CaCN2 (R-3m) by r2SCAN, of the electrons alone, at long wavelengths => refractive index (RI) 1.790, refractive index anisotropy (Δn) 0.463
Na2SbAsF12 (P-3) by r2SCAN, of the electrons alone, at long wavelengths => refractive index (RI) 1.365, refractive index anisotropy (Δn) 0.001
red lead (Pb3O4) by r2SCAN, of the electrons alone, at long wavelengths => refractive index (RI) 2.294, refractive index anisotropy (Δn) 0.032; vs experiment: refractive index = 2.4 (minium, at 589 nm), size of the birefringence = 0.01 (tetragonal, at 589 nm)
ordered Zr0.5Ti0.5O2 (Pnc2) by PBEsol, of the electrons alone, at long wavelengths => refractive index (RI) 2.456, refractive index anisotropy (Δn) 0.201; vs experiment: Zr0.5Ti0.5O2 (Pbcn): refractive index = 2.2 (film, at 500 nm)
LaKS2 (R-3m) by r2SCAN, of the electrons alone, at long wavelengths => refractive index (RI) 2.086, refractive index anisotropy (Δn) 0.263
Sn3PO4F3 (R3) by r2SCAN, of the electrons alone, at long wavelengths => refractive index (RI) 1.837, refractive index anisotropy (Δn) 0.005; vs experiment: size of the birefringence = 0.027 (at 546 nm, polarizing microscope with Berek compensator)
AlNaF4 (C2) by r2SCAN, of the electrons alone, at long wavelengths => refractive index (RI) 1.313, refractive index anisotropy (Δn) 0.011
Pt3CdO6 (Cmmm) by r2SCAN, of the electrons alone, at long wavelengths => refractive index (RI) 3.360, refractive index anisotropy (Δn) 0.735